HSE predicts that the (101) Ga-III surface (9.5 Å film) (remark: doubtful) has an electronic density of states near the Fermi level (within about 0.2 eV) of 0.267 states/eV per atom. GGA-PBEsol predicts that a thin (110)-oriented layer of MnFeAl2 (about 8 Å thick, with V for the outermost Al) (remark: doubtful) has a workfunction of 5.07 eV. HSE gives the (110) In4SnTe5 surface [No. 139] (12.4 Å film) a workfunction of 4.39 eV. MS-PBEl predicts that ordered PtSe1.5S0.5 [No. 12] has an electronic density of states near the Fermi level (within about 0.4 eV) of 0.233 states/eV per atom. r²SCAN gives CaInGe [P63/mmc] an electronic density of states near the Fermi level (within about 0.4 eV) of 0.190 states/eV per atom. optPBE-vdW gives Rb2VAs2 [Ibam] a maximum local spin moment of 1.209 μ_B. MACE-MPA-0 (machine-learned potential) predicts that CaMoO4 [No. 13] has a cell volume per atom of 13.5 Å³ per atom. In the lab, CaMoO4 (I41/a) shows a volume of 12.99 Å³/atom (298 K, diffraction). AM05 gives a neutral Ga vacancy (site 2 of 2) in V12AuGa3 [Pmmm] (32-atom cell, from the pure elements) (remark: doubtful: it includes the strain energy of another functional's geometry) a formation energy of 4.28 eV.